- ordered Ga<sub>0.25</sub>Al<sub>0.5</sub>In<sub>0.25</sub>N (I-42m): DFT (PBEsol) density 5.182 g/cm³, mean distance to the nearest neighbour 1.944 Å, lattice constant a 4.568 Å, lattice constant c 9.046 Å, mean distance from the In site to its 4 nearest neighbours 2.132 Å
- CdCN<sub>2</sub> (R-3m): BLYP calculated smallest direct gap 2.161 eV
- CuAu-type LiBi: DFT (PBEsol) bulk modulus 39 GPa
- WC-type TaN, at 12 GPa: PET-MAD-S 1.6 (machine-learned potential) volume 10 Å³/atom [measured: TaN (P-6m2) at ambient pressure: volume 10.78 Å³/atom (diffraction)]